1. wolframite-type MgMoO4, Hf-on-Mg substitution, 1 of 4 replaced: DSH (remark: doubtful) computed widest gap near the Fermi level 2.154 eV [observed: undoped MgMoO4 (C2/m): band gap 4.97 eV (single crystal, optical absorption edge)]
2. Zr2Ni2Sn (P42/mnm, #136): HSEsol density of states within about 0.4 eV of the Fermi level 0.385 states/eV per atom
3. Ta5WRu4 (P4/mmm, #123), (110) facet, thickness t = 9.0 Å: DFT-HSE06 density of states within about 0.2 eV of the Fermi level 0.463 states/eV per atom
4. SrCa5Se6 (C2/m, #12), (010) facet, thickness t = 18.9 Å: DFT-r2SCAN surface energy 0.91 J/m²
5. Ta6Nb (R-3), (10-11) surface, 8.2 Å film: SCAN+rVV10 work function 4.07 eV
6. Pt3GeBi5, (10-10)-oriented slab, slab thickness of about 11 Å, surface indexed in the ordered cell: DFT-PBEsol density of states within about 0.2 eV of the Fermi level 0.581 states/eV per atom
7. Si2GeSn (Ama2, #40), P-on-Ge substitution, 1 of 8 replaced: DFT-r2SCAN lattice constant a 4.042 Å, lattice constant b 11.57 Å, lattice constant c 8.235 Å, mean distance from the doped site to its 4 nearest neighbours 2.464 Å, change in volume per atom -0.508 %
8. Pd4AuSn (C2/m, #12), (110) facet, thickness t = 7.1 Å: DFT-r2SCAN surface energy 1.50 J/m²
9. Ti7Sn4 (R-3m, #166): DFT-r2SCAN formation energy -0.35 eV per atom
10. In4Sn (C2/m, #12), Al-on-Sn substitution, 1 of 6 replaced: DFT-PBEsol substitution energy 0.22 eV
11. SiO2 (Cmc21, #36), neutral Ar interstitial, O-rich case, periodic cell with 24 atoms: DFT (LDA) (remark: doubtful: it includes the strain energy of another functional's geometry) formation energy -0.04 eV
12. RbMnVBr6 (P312): vdW-DF-cx computed band gap 0.00 eV
13. V2WMo2 (R-3m, #166), (10-11) facet, thickness t = 7.2 Å: DFT-r2SCAN density of states within about 0.2 eV of the Fermi level 1.026 states/eV per atom
14. InSe3 (P1): r2SCAN+D3(BJ) formation energy -0.37 eV per atom
15. Mo3IrPt2 (P2/m, #10): DFT-r2SCAN formation energy -0.36 eV per atom
16. V2IrCoGe2 (Pm), W substituting for V (site 2 of 8), 1 in 16: PET-OMAD-S (machine-learned potential) substitution energy 1.10 eV
17. In4Ga3As3Sb4 (P1, #1): BEEF-vdW computed gap between filled and empty levels 0.093 eV
18. NaBi2TaO6 (R3, #146), Zr-on-Ta substitution, 1 of 4 replaced: DFT-PBEsol substitution energy 0.65 eV
19. RuCu3Al4 (P4/mmm, #123), Si-on-Al substitution, 1 of 16 replaced: r2SCAN+D3(BJ)-ATM substitution energy 0.81 eV
20. Sr2Pd2Bi3, (100)-oriented slab, slab thickness of about 11 Å, indexed in the ordered cell, Bi atoms nearest the surface replaced with P: DFT (LDA) work function 2.81 eV
21. SnGe3Si9C (Cm): DFT-PBEsol volume 19.5 Å³ per atom
22. Nb5SeO (Cmmm, #65): MACE-MPA-0 (machine-learned potential) (remark: doubtful: it includes the strain energy of another functional's geometry) formation energy -0.66 eV per atom
23. NaBiTi2O6 (P4mm), Si substituting for Bi, 1 in 4: DFT-r2SCAN lattice constant a 5.305 Å, lattice constant c 4.683 Å, mean distance from the doped site to its 4 nearest neighbours 1.658 Å, change in volume per atom 4.293 %
24. Ca2CrTaO6 (C2/m, #12), Ni-on-Cr substitution, 1 of 4 replaced: DFT-HSE06 (remark: not the ground state) computed widest gap near the Fermi level 1.758 eV, computed gap between filled and empty levels 0.356 eV, net spin moment of the cell 10 μB, largest spin moment on one atom 2.797 μB
25. Mg3IrCu2 (P-3m1, #164), Ni-on-Cu substitution (site 3 of 3), 1 of 12 replaced: DFT-r2SCAN substitution energy 0.02 eV
26. MgGeP2O8 (C2/m, #12), neutral Ge vacancy defect, calculated in a cell of 48 atoms: DFT-r2SCAN computed widest gap near the Fermi level 3.371 eV, computed gap between filled and empty levels 0.111 eV
27. Pd2In3 (P-3m1, #164), Sb-on-In substitution (11-fold site), 1 of 18 replaced: DFT-r2SCAN lattice constant a 4.566 Å, lattice constant c 5.558 Å, mean distance from the doped site to its 11 nearest neighbours 3.049 Å, change in volume per atom 0.579 %
28. AgHg3BiO6 (R-3c, #167): SevenNet-l3i5+D3(BJ) (machine-learned potential) (remark: doubtful: the cell is unstable against strain in DFT) shear modulus (Hill average) 19.44 GPa, Young's modulus (Hill average) 52.37 GPa, elastic constant C11 82.67 GPa, elastic constant C12 45.29 GPa, elastic constant C13 42.17 GPa, elastic constant C33 89.23 GPa
29. FeCo9 (P-6m2, #187), C-on-Co substitution (site 2 of 5), with 2.78% carbon: DFT-PBEsol density of states within about 0.4 eV of the Fermi level 1.129 states/eV per atom, spin polarisation near the Fermi level -34.34 %, net spin moment of the cell 61.83 μB, largest spin moment on one atom 2.216 μB
30. TiMo3Te8 (Pmm2, #25): r2SCAN+rVV10 lattice constant a 3.576 Å, lattice constant b 14.00 Å, lattice constant c 6.236 Å
31. NaTlO (Pmmn, #59), Pb-on-Tl substitution, 1 of 8 replaced: TASK net spin moment of the cell 1 μB, largest spin moment on one atom 0.196 μB
32. stannite-type Cu2CoSnSe4, vanadium-on-Sn substitution, 1 of 4 replaced: DFT-HSE06 (remark: doubtful: it includes the strain energy of another functional's geometry) substitution energy -0.61 eV